DFT results

When the (30-1) Cu₂B₂TeSe₃ surface in C2, #5 is calculated with DFT-r2SCAN, the surface energy is 0.36 J/m².
We ran vdW-DF-cx on Bi₂Ge₃Se₆ in R3m, #160 and found that its energy of formation is -0.27 eV per atom.
In the lab, ZrPdSn (F-43m) shows a density of 8.32 g/cm³ (AgAsMg type, powder, X-ray density). When ZrPdSn in F-43m is calculated with r2SCANh, the calculated least direct gap is 1.68 eV, the density is 8.24 g/cm³ and the energy above competing phases is -175 meV/atom.
When Sr2LuRuO6 in P21/c is calculated with a study of an altermagnet's splitting in HSE06 (with r2SCAN's k-mesh correction) (remark: from a coarse k-mesh), the mean altermagnetic splitting in HSE06 is 0.017 eV.
When CaGe (calcium germanide) in Cmcm, #63 is calculated with revTPSS, the energy of formation is -0.75 eV per atom.
When Na₂HgTe₂ (sodium mercury telluride) in Ibam, #72 is calculated with r2SCAN+rVV10 (remark: the crystal is unstable), the energy given off on taking up O2 is 4.51 eV per molecule.
We ran DFT-r2SCAN on RbN2 in Immm and found that its bulk modulus is 20 GPa.
We ran r2SCAN+DMFT at 600 K with a fixed double counting, paramagnetic on ZrFe5Si3 in P4/mmm and found that its paramagnet's gap by DMFT is 0.0 eV and its largest instantaneous local moment along one axis by DMFT is 2.19 μB.
We ran DFT-r2SCAN on SnVO₂ (tin vanadium oxide) in C2/m, #12 (remark: the magnetic order is undecided) and found that its largest atomic moment is 1.57 μB, its magnetisation is 0.42 T, its size of the spin polarisation at Fermi level is 34 % and its lead of parallel spins over the best other order is 4 meV per magnetic atom.
Experimentally, NiWO4 (P2/c) has a Néel temperature of 67 K (wolframite). We ran HSE06 fit to orders, Monte Carlo on NiWO4 in P2/c (transition: Néel) and found that its Néel temperature by the fit to orders in HSE06 is 32 K.
In experiments on CuY (Pm-3m), the formation enthalpy is -39 kJ/mol, or -0.2 eV/atom. When B2 CuY is calculated with DFT-r2SCAN, the energy of formation is -0.22 eV per atom.
When the (114) surface of Co3In2Sn2 in Immm is calculated with DFT-r2SCAN, the surface energy is 0.92 J/m².
When Al₈SiO₁₄ in Pmc2₁, #26 is calculated with DFT-r2SCAN, the energy of formation is -3.17 eV per atom.
When In₂CdGeN₄ in I-42m, #121 is calculated with DFT-r2SCAN, the density is 6.83 g/cm³, the energy above competing phases is 13 meV/atom and the cohesive energy is 3.70 eV/atom.
We ran DFT-r2SCAN on the Co-Ni compound Co₃Ni in P6₃/mmc, #194 and found that its volume is 10.6 Å³ per atom.
When the La-Co-Ga compound La₁₂Co₆Ga in Im-3, #204 is calculated with r2SCAN+DMFT at 600 K with a fixed double counting, paramagnetic, the paramagnet's gap by DMFT is 0.0 eV, the mass enhancement by DMFT is 1.16, the electronic heat capacity coefficient γ by DMFT, per formula unit is 40.2 mJ/(mol K²), the largest instantaneous local moment along one axis by DMFT is 1.40 μB and the paramagnet's largest lasting local moment along one axis by DMFT is 0.12 μB.
When a (0001)-oriented surface of DyMn₆GaGe₅ (dysprosium manganese gallium germanide) in P-6m2, #187 is calculated with DFT-r2SCAN, the surface energy is 1.25 J/m².
We ran DFT-r2SCAN on the Cu-Sn compound Cu₂Sn in P6₃/mmc, #194 and found that its density is 8.70 g/cm³, its cohesive energy is 3.47 eV/atom and its states at Fermi level is 0.282 per eV per atom.
We ran DFT-r2SCAN on Li₃AlF₆ (lithium aluminum fluoride) in Pna2₁, #33 and found that its volume is 9.4 Å³ per atom.
When BaAgP (barium silver phosphide) in P6₃/mmc, #194 is calculated with DFT-HSE06, the calculated band gap is 0.74 eV.
We ran DFT-r2SCAN on Sc4GeS2 in I41/amd and found that its calculated band gap is 0.00 eV.
We ran r2SCAN+rVV10 on a (010)-oriented surface of Hg₂Cd₂ZnTe₅ (mercury cadmium zinc telluride) in Cm, #8 and found that its surface energy is 0.33 J/m².
Experiment gives InAs (F-43m) a density of 5.667 g/cm³ (zincblende) and a cohesive energy of 604 kJ/mol (298 K, from formation enthalpies). We ran r2SCAN+rVV10 on InAs (indium arsenide) and found that its density is 5.60 g/cm³, its energy above competing phases is -273 meV/atom and its cohesive energy is 3.21 eV/atom.
We ran DFT-r2SCAN on Ti₂ReB₂ (titanium rhenium boride) in P4/mbm, #127 and found that its density is 9.06 g/cm³, its energy above competing phases is -45 meV/atom, its cohesive energy is 6.76 eV/atom and its states at Fermi level is 0.21 per eV per atom.
When scheelite NbCeO₄ is calculated with DFT-r2SCAN, the density is 5.96 g/cm³, the energy above competing phases is -72 meV/atom and the cohesive energy is 7.01 eV/atom.
When the (021) surface of ScGa7N8 in Cm is calculated with DFT-r2SCAN, the surface energy is 1.72 J/m².
We ran DFT-r2SCAN on the (211) surface of La12Ni6Ga in Im-3 (no spin) and found that its surface energy is 0.87 J/m².
When the (110) surface of Ti6PdIn in Pm-3 is calculated with DFT-r2SCAN, the surface energy is 1.94 J/m².
When AgSn3Te4 in P2/c is calculated with r2SCAN+rVV10, the net moment is 0.00 μB per atom.
When Ba₄BiInO₈ (barium bismuth indium oxide) in Cmmm, #65 is calculated with DFT-HSE06, the calculated band gap is 2.64 eV.
We ran DFT-r2SCAN on the Sr-Cu-Zn compound Sr₂CuZn₃ in Imm2, #44 and found that its density is 4.92 g/cm³, its cohesive energy is 2.17 eV/atom and its states at Fermi level is 0.637 per eV per atom.
When La4Sn3 in I-43d is calculated with r2SCAN+rVV10, the density is 6.43 g/cm³, the energy above competing phases is -20 meV/atom, the cohesive energy is 4.81 eV/atom and the states at Fermi level is 0.05 per eV per atom.